Calculated properties

strontium ferromolybdate (P4/mmm), P4/mmm chemical order, 67% hetero-pairs by DFT (r2SCAN) (remark: doubtful) -> volume per atom 12.4 Å³/atom; vs measured: Sr2FeMoO6 (I4/mmm): volume 12.28 Å³/atom (diffraction)
HfWO5 (C2/m), Cm chemical order, 86% hetero-pairs by LAK (remark: doubtful) -> effective mass of electrons 0.54 m0
Sc4FeAl3 (P4/mmm), +1.6% biaxial strain in the (001) plane by DFT (r2SCAN) -> volume per atom 18.4 Å³/atom
Ni5Co2Sn (I4/mmm) by DFT (r2SCAN) -> enthalpy of formation -0.03 eV/atom
MgTiRh4Zn2 (P4/mmm), strained +1.2% in shear between [100] and [001] by DFT (r2SCAN) -> calculated E_gap 0.00 eV
C4H5NO3 (P2_12_12_1), at 1 GPa by r2SCAN+rVV10 -> volume per atom 8.3 Å³/atom; vs measured: C4H5NO3 (P212121) at ambient pressure: volume 9.41 Å³/atom (133 K, diffraction)
Fe2PtNi9 (P4/mmm) by EAM (force field) (remark: without LO-TO splitting) -> highest Γ-point phonon frequency 309 cm⁻¹
In6AlSb7 (R3m), -1.5% uniaxial deformation along [1-100] by SevenNet-0 (machine-learned potential) -> volume per atom 35.4 Å³/atom
HfZr2S6 (P-31m) by r2SCAN+D3(BJ) -> G_VRH 26.64 GPa, isotropic Young's modulus in the Voigt–Reuss–Hill (VRH) scheme 65.04 GPa, c11 147.2 GPa, c12 28.86 GPa, c13 8.56 GPa
InGaP2 (P3m1) by DFT (r2SCAN) -> calculated E_gap 1.03 eV; vs measured: InGaP2 (alloy, F-43m): band gap 1.9 eV (295 K)
Mg3Zn3Se5Te (P3m1) by DFT (r2SCAN) -> volume per atom 25.4 Å³/atom
BaIrPb (P4/nmm) by hybrid DFT (HSE06) -> calculated E_gap 0.00 eV